Simulation summary

Compound & Space group & System & Theory & Remark & Atomic volume [Å³ per atom] & lab value \\
\hline
monoclinic Co5Ni & P2/m, monoclinic & - & EAM (force field) & - & 11.1 & - \\
orthorhombic SnGaMg6 & Amm2, orthorhombic & - & HISS & - & 21.9 & - \\
orthorhombic In2ScY2 & Immm, orthorhombic & - & SevenNet-l3i5 (machine-learned potential) & doubtful: it relaxed to a cell whose proportions differ from the given one's by over 8% & 27.5 & - \\
Ga2Al2PN3 & P3m1 & - & PBEsol & - & 13.0 & - \\
monoclinic Ag4AuSb & P2/m, monoclinic & - & HSE06 & - & 18.8 & - \\
rhombohedral AgAsSe2 & R3m, rhombohedral & - & PET-OMAD-S (machine-learned potential) & - & 20.9 & AgAsSe2 (R-3m): volume 22.54 Å³/atom (diffraction) \\
orthorhombic Ga3P2Sb & Imm2, orthorhombic & - & LDA & - & 21.9 & - \\
orthorhombic ZnBeSe2 & Pna21, orthorhombic & under an applied pressure of 6 GPa & PBEsol & - & 18.1 & - \\
Y2In2SeS5 & P1 & - & r2SCAN & - & 24.5 & - \\
trigonal ordered LiNbSe1.5S0.5 & P3m1, trigonal & ε_[11-20] = +3%, uniaxial & r2SCAN & - & 17.9 & - \\
trigonal ordered PbSi0.5Ge1.5 & P3m1, trigonal & - & optB88-vdW & - & 29.7 & - \\
monoclinic Pb6S5 & C2/m, monoclinic & +2% (001) biaxial strain & HISS & - & 27.9 & - \\
tetragonal Sr3STe2 & I4/mmm, tetragonal & - & r2SCAN & - & 34.5 & - \\
orthorhombic Al2GaSbAs2 & Imm2, orthorhombic & - & PBEsol & - & 24.8 & - \\
tetragonal PdTi & P4/mmm, tetragonal & - & HSE06 & - & 15.6 & PdTi (Pm-3m): volume 16.08 Å³/atom (diffraction) \\
cubic TaAlBa2O6 & Fm-3m, cubic & - & SevenNet-l3i5 (machine-learned potential) & - & 13.1 & - \\